hybrid DFT (HSE06) run on AlSiO3(10-10) slab (P-31m), 12.3 Å thick film finished: surface formation energy = 1.45 J m-2
hybrid DFT (HSE06) run on ZrNiAuAl(10-10) slab (P-3m1), 11.0 Å thick film finished: WF = 3.76 eV
DFT (r2SCAN) run on TiSiO4 (F-43m) finished: formation energy = -3.09 eV per atom
PET-OMAD-S (machine-learned potential) run on TiCu8 (I4/mmm), (100) surface, 7.7 Å film finished: surface formation energy = 1.84 J m-2
hybrid DFT (HSE06) run on Sr2YSbO6 (R-3) finished: average volume per atom = 14.0 Å³ per atom
rev-vdW-DF2 run on HfTe2 (P-3m1), Ta substituting for Hf, under -2.4% of biaxial strain in the (0001) plane, 11.1% Ta finished: unit cell dimension a = 3.841 angstrom, lattice constant c = 6.761 angstrom, average bond length at the dopant site (6 nearest neighbors) = 2.824 angstrom, change in average atomic volume = -0.297 %
DFT (r2SCAN) run on HfAuAg (P4/mmm) finished: calculated band gap E_g = 0.00 eV
DFT (r2SCAN) run on Ag2AlF5 (Immm), (010) surface, 14.0 Å film finished: ionisation energy = 7.10 eV
WC run on ordered Mg0.4Zn0.6Se(100) slab (I-4m2), 8.1 Å thick film (remark: doubtful: it includes the strain energy of another functional's geometry) finished: surface formation energy = 0.50 J m-2
DFT (r2SCAN) run on ScIrGa2 (P2_1/m) finished: unit cell dimension a = 4.203 angstrom, lattice constant c = 5.251 angstrom
DFT (PBEsol) run on delafossite CuGaO2 (R-3m), Pd substituting for Cu, 7.69% Pd finished: total magnetic moment per cell = 0.932 μ_B, largest single-site spin moment (m_max) = 0.253 μ_B
DFT (PBEsol) run on WRh5 (P-62m), neutral Rh vacancy (next to 9 Rh and 3 W), W-rich limit, 36-atom supercell finished: formation enthalpy = 1.69 eV
DFT (r2SCAN) run on HfTi4N4 (I4/m), (001) surface, 4.2 Å film finished: average nearest-neighbor distance = 2.079 angstrom, separation of the film's two opposite outermost atomic planes = 2.353 angstrom, shortest interatomic distance = 2.062 angstrom
HLE16 run on InGaN2 (Amm2) finished: calculated largest gap near E_F = 1.131 eV, calculated E_gap (HOMO-LUMO) = 1.131 eV; vs experiment: In0.5Ga0.5N (alloy, wurtzite, P63mc): band gap = 1.75 eV (film, 295 K, optical absorption)
MACE-MPA-0 (machine-learned potential) run on Ir2NiCu2Al5(010) slab (Amm2), 6.3 Å thick film finished: surface formation energy = 1.41 J m-2
DFT (PBEsol) run on Zr3InN (Cmcm), N-site P, 1/6 substitution finished: electronic DOS in a window of about ±0.4 eV centered on the Fermi energy = 0.601 states/eV per atom
r²SCAN+rVV10 run on FrRbCu2Te2(010) slab (Cm), 8.7 Å thick film finished: surface formation energy = 0.50 J m-2
TM run on stannite Cu2CdSiTe4 (I-42m), Cu-site Mn, 1/8 substitution (remark: doubtful: it includes the strain energy of another functional's geometry) finished: energy of substitution = 0.76 eV
hybrid DFT (HSE06) run on Sc3Pt2Ga3, slab model of the (10-10) surface, ≈12-Å-thick layer with the outermost Pt substituted by Ni, indices in the ordered crystal's lattice basis finished: WF = 3.47 eV
r²SCAN+D4 run on NaBa4CuC2O10 (I-42m), neutral Ba vacancy, 36-atom supercell, referenced to the pure elements finished: formation enthalpy = 8.24 eV
DFT (PBEsol) run on Ba2TiFeO6 (Fm-3m), Mo substituting for Ti, 1 in 4 finished: energy of substitution = 2.18 eV
DFT (r2SCAN) run on Ti2Ni2Zn3 (R-3m), Ni-site Mn, 1/8 substitution finished: electronic DOS in a window of about ±0.4 eV centered on the Fermi energy = 0.510 states/eV per atom
DFT (PBEsol) run on BaSnS3 (Pnma), (001) surface, 14.5 Å film finished: calculated band gap E_g = 0.89 eV
rigid-ion Morse (force field) run on orthorhombic CaTiO3 (Pnma) finished: average volume per atom = 11.2 Å³ per atom; vs experiment: volume = 11.17 Å³/atom (diffraction)